K2SrGeCl6 (R3, #146) | GW (G0W0@HSE06) | calculated minimum direct band gap: 6.411 eV
LaPdO4 (P-1, #2) | r²SCAN | formation energy from the elements: -1.6 eV per atom
copper dialuminide (P2_1/m, #11) | HSE | DOS within ~0.2 eV of E_F: 0.241 states/eV per atom
barium disilicide (P6_3mc, #186) | HSE | calculated band gap: 0.0 eV [observed: BaSi2 (Pnma): band gap = 1.24 eV (diffuse reflectance)]
Zr2GaAl3 (R-3m) | r²SCAN | lowest optical-branch frequency at the BZ center (negative for an imaginary mode): 122.0 1/cm
HfNbCSn (P-6m2, #187) | r²SCAN | electron-phonon resistivity at 300 K: 40 uOhm cm
Ba4Sn2SeS7 (P1, #1) | r²SCAN | formation energy from the elements: -1.7 eV per atom
RbLi2F3 (I4/mmm, #139) | MS1 | mean atomic volume: 12 Å3/atom
emplectite CuBiS2, P = 4.5 GPa | r²SCAN | a-axis lattice constant: 6.072 Å | lattice constant b: 3.833 Å | c-axis lattice parameter: 14.14 Å | theoretical density: 6.793 g/cc | average nearest-neighbor distance ⟨d_NN⟩: 2.332 Å | min. S–1NN distance: 2.244 Å [observed: CuBiS2 (Pnma): a = 6.141, b = 3.919, c = 14.524 Å (powder X-ray diffraction with Si standard, on the paper's own axes); CuBiS2 (emplectite, Pnma) at ambient pressure: density = 6.38 g/cm³ (298 K)]
Cu2InScO4 (P2/m, #10) | DD-r2SCANH | calculated band gap: 3.1 eV
PbCd3S4 (Cm, #8), +3% (100) biaxial strain, out-of-plane dimension fixed | HSE | calculated band gap: 1.8 eV
InAlPAs (Pmm2, #25), uniaxially strained by +0.75% along [001] | GW (G0W0@HSE06) | calculated band gap: 1.9 eV
MgTiCu4In2 (P4/mmm) | AM05 | mean atomic volume: 15 Å3/atom
V3ZnC2 (P63/mmc) | r²SCAN | electron-phonon resistivity at 300 K: 38 uOhm cm
InGaAlBN4 (I-4, #82) | SCAN | calculated band gap: 2.3 eV
Co2GaGe2 (P-3m1) | r²SCAN | a-axis lattice constant: 4.052 Å | c-axis lattice parameter: 4.721 Å | theoretical density: 8.236 g/cc | average nearest-neighbor distance ⟨d_NN⟩: 2.376 Å
SrSiO3 (Pm-3m), at 5 GPa | r2SCAN+D4 | calculated minimum direct band gap: 4.896 eV
BiSbSTeSe (Cm), +2% biaxial strain in the (100) plane | rVV10 (remark: without LO-TO splitting) | ω_max(Γ): 205 1/cm
Na3InI3Cl3 (P1, #1) | HSE (remark: doubtful: it includes the strain energy of another functional's geometry) | energy of mixing ΔE_mix (reference states: Na3InCl6 and Na3InI6, both in space group R-3): 16.39 meV atom⁻¹
SnGeSTe (R3m, #160) | vdW-DF-C09 (remark: doubtful: the gap is so narrow that the bands may be inverted) | hole effective mass (harmonic mean over directions): 0.120 mₑ
Hf2TaC2 (R-3m, #166) | HSE | formation energy from the elements: -0.8 eV per atom
Ti4ZrN4 (I4/m), -4.5% biaxial strain in the (001) plane | GFN1-xTB (tight binding) | E_strain: 42.52 meV atom⁻¹ | average in-plane normal stress (+ tensile, − compressive): -17.00 GPa
ZrRuI6 (P31m, #157) | rVV10 | C33: 49.63 GPa | C44: 7.78 GPa | Poisson's ratio (Voigt–Reuss–Hill average): 0.262
HgB2C8N8 (P-3m1, #164) | PBEsol+D3(BJ) | mean atomic volume: 16 Å3/atom